Simulation summary

orthorhombic PbO (Pnma) / vdW-DF / calculated direct band gap 1.808 eV [experiment: PbO (P4/nmm): smallest direct gap 2.84 eV (300 K, optical absorption)]
Sc2ZrCo3 (P4/mmm), (101) surface, 11.8 Å film / r2SCAN / near-Fermi-level density of states (DOS, window half-width ≈ 0.2 eV) 0.454 states/eV per atom / spin polarisation in the vicinity of the Fermi level 32.21 % / largest atomic spin magnetic moment 1.276 Bohr magnetons
tetragonal Cu₄MnSe₄ (I4̄2m), neutral manganese-site vacancy, cell size N_atoms = 36 / PBEsol+DMFT / largest lasting magnetic moment of any d shell in the paramagnetic regime 3.842 Bohr magnetons / maximum instantaneous local moment of a d shell 3.979 Bohr magnetons
trigonal LiSrCuF₆ (P312), neutral helium in an interstitial position, 27-atom host supercell, chemical potentials taken from the elemental phases / r2SCAN+rVV10 / E_f 0.32 eV
CsNaPbF6 (P312), neutral H interstitial, 27-atom cell, from the pure elements / PBEsol / E_f -0.38 eV
SrScCuTe3 (Cmcm), (110) surface, 4.0 Å film / HSE06 / surface energy per unit area 0.52 J/m^2
rhombohedral Sc₇NiBr₁₂ (R3̄) / PBEsol (remark: doubtful: the moment doesn't fit the electron count, so bands are partly filled on this k-mesh) / largest atomic spin magnetic moment 0.388 Bohr magnetons
rhombohedral Hf₂TaAlC₃ (R3m), neutral hafnium-site vacancy (site 2 of 2), cell size N_atoms = 28 / PBEsol / near-Fermi-level density of states (DOS, window half-width ≈ 0.4 eV) 0.427 states/eV per atom
tetragonal CsIF(110) (I4/mmm), thickness t = 6.2 Å / HSE12 / calculated band gap 3.82 eV
tetragonal MgSc₃Ru₂(110) (P4/mmm), thickness t = 6.8 Å / HSE06 (remark: doubtful: it includes the strain energy of another functional's geometry) / surface energy per unit area 1.78 J/m^2
hexagonal Ca₃IrAl₃Si₂ (P6̄2m) / r2SCAN / formation energy from the elements -0.61 eV atom⁻¹
tetragonal MgSc₂Zn(110) (P4/mmm), thickness t = 9.4 Å / r2SCAN / surface energy per unit area 1.29 J/m^2
hexagonal KCoCl₃ (P6₃/mmc) / vdW-DF2 / magnetic moment per atom 0.60 μB/atom
rhombohedral MgSnC₂O₆ (R3̄), neutral tin-site vacancy, 40-atom host supercell, chemical potentials taken from the elemental phases / vdW-DF2 (remark: doubtful: it includes the strain energy of another functional's geometry) / E_f 4.22 eV
orthorhombic In₃N₂P(100) (Imm2), thickness t = 5.6 Å / HSE06 / calculated band gap 1.39 eV
RuNi (P3m1), (11-20) surface, 5.2 Å film / r2SCAN (remark: doubtful) / work function φ 4.41 eV
monoclinic As₂O₃ (C2) / SevenNet-l3i5+D3(BJ) (machine-learned potential) / average volume per atom 17.4 A^3/atom [experiment: As2O3 (P21/c): volume 15.30 Å³/atom (diffraction)]
LaInO (P4/nmm) / HISS+SOC (remark: doubtful) / near-Fermi-level density of states (DOS, window half-width ≈ 0.2 eV) 0.334 states/eV per atom
B11 TiAu (P4/nmm), (100) surface, 9.9 Å film / r2SCAN+SOC / work function φ 3.75 eV
cubic HfZrIr₄ (F4̄3m) / r2SCAN / ρ 17.24 g/cc / mean nearest-neighbour distance 2.753 angstrom / lattice parameter a 7.369 angstrom / mean bond length at the Ir site for 6-fold coordination 2.605 angstrom
MnPt4Co2Ni2 (Immm) / PBEsol+DMFT / largest lasting magnetic moment of any d shell in the paramagnetic regime 3.677 Bohr magnetons / maximum instantaneous local moment of a d shell 3.826 Bohr magnetons
AgCu8 (R-3), (10-11) surface, 3.8 Å film / HSE06 (remark: doubtful: it includes the strain energy of another functional's geometry) / surface energy per unit area 1.50 J/m^2
tetragonal Ba₂S (P4/nmm) / r2SCAN+SOC / near-Fermi-level density of states (DOS, window half-width ≈ 0.4 eV) 0.758 states/eV per atom
CoAlCl₆, 2D sheet / r2SCAN / electron affinity (EA) 5.49 eV
Ag2AlAsS4 (P1), Ge substituting for As, 1 in 4 / HSE06 / calculated E_LUMO − E_HOMO 0.618 eV / net spin magnetisation per cell 1 Bohr magnetons / largest atomic spin magnetic moment 0.181 Bohr magnetons
Cu6GaO8 (I4/mmm), Co substituting for Cu, 1 in 12 / r2SCAN / largest atomic spin magnetic moment 1.283 Bohr magnetons
tetragonal Pb₂SeTe (P4/nmm), neutral tellurium-site vacancy, 32-atom host supercell, chemical potentials taken from the elemental phases / PBEsol / E_f 1.87 eV
tetragonal Ti₃IrO (I4/mcm), neutral oxygen-site vacancy, 30-atom host supercell, chemical potentials taken from the elemental phases / HSE06 (remark: doubtful: it includes the strain energy of another functional's geometry) / E_f 5.76 eV
cubic LaFeF₆(001) (Fm3̄m), thickness t = 12.8 Å / HSE06 / ionisation energy 9.01 eV
HfRhSi (Pnma) / PBEsol / formation energy from the elements -1.12 eV atom⁻¹
tetragonal CaYS₂ (P4/mmm) / PBEsol / average volume per atom 21.0 A^3/atom
orthorhombic Sc₂Zn₃Si (Fmmm), neutral scandium-site vacancy (next to 2 Sc, 2 Si and 10 Zn), 36-atom host supercell, chemical potentials taken from the elemental phases / SG4 (remark: doubtful: it includes the strain energy of another functional's geometry) / E_f 3.04 eV